DFT results

MACE-MPA-0 (machine-learned potential) run on MgCd2S2Se (I4mm) finished: formation energy = -0.77 eV per atom
PET-OMAD-S (machine-learned potential) run on Al6NbTa (Cmmm, No. 65) finished: volume = 15.6 Å³ per atom
DFT-r2SCAN run on TlC4O2F2 (P-1, No. 2), uniaxial strain ε = +0.75% along [010] finished: volume = 13.4 Å³ per atom; vs expt.: unstrained TlC4O2F2 (P-1): volume 13.59 Å³/atom (293 K, diffraction)
mTASK run on C5H12Cl2N4OZn (P-1) (remark: doubtful) finished: hole mass (harmonic mean over directions) = 5.401 m_e
DFT-HSE06 run on GaAl4P2As3 (I-4m2) finished: elastic Debye temperature = 437.0 K
AM05 run on LuY2Mg3N3O3 (C2/m, No. 12) finished: computed band gap = 0.89 eV
GAM run on Cu4Zr3Sc (I4/mmm, No. 139), ordered, space group I4/mmm, 50% unlike pairs (remark: doubtful: it includes the strain energy of another functional's geometry) finished: energy relative to the P4/mmm order = 11.29 meV/atom
DFT-r2SCAN run on AlNaS2 (R3m, No. 160) finished: onset of strong absorption (10 per μm) = 4.113 eV, reflectance at 589 nm = 16.17 %, refractive index at 589 nm = 2.345, extinction coefficient at 589 nm = 0.000, refractive index at 193 nm = 2.586, extinction coefficient at 193 nm = 1.717
DFT-r2SCAN run on NbW5Mo (Fmm2), +2.25% biaxial strain in the (001) plane finished: longest distance from W to its first shell of neighbours = 3.249 Å, strain normal to the (001) plane = -1.885 %
DFT-PBEsol run on Sc2Ba3O7 (I4/mmm, No. 139) finished: formation energy = -2.89 eV per atom
MS1 run on CuO (R3m), +2.4% biaxial strain in the (0001) plane finished: density of states within about 0.2 eV of the Fermi level = 1.250 states/eV per atom
DFT-PBEsol run on Cu2BaO2 (I4_1/amd, No. 141) finished: volume = 16.1 Å³ per atom; vs expt.: volume 16.48 Å³/atom (diffraction)
DFT-HSE06 run on TiZr3Sb4 (P-6m2, No. 187), ordered, space group P-6m2, 50% unlike pairs finished: density of states within about 0.4 eV of the Fermi level = 0.426 states/eV per atom
DFT-r2SCAN run on LaBiSc2O6 (Pmn21) finished: volume = 13.3 Å³ per atom
DFT-r2SCAN run on MoRe2B4 (Immm) finished: density of states within about 0.2 eV of the Fermi level = 0.466 states/eV per atom
DFT-r2SCAN run on Cu2Au2O3 (I4_1/amd, No. 141) finished: computed band gap = 0.00 eV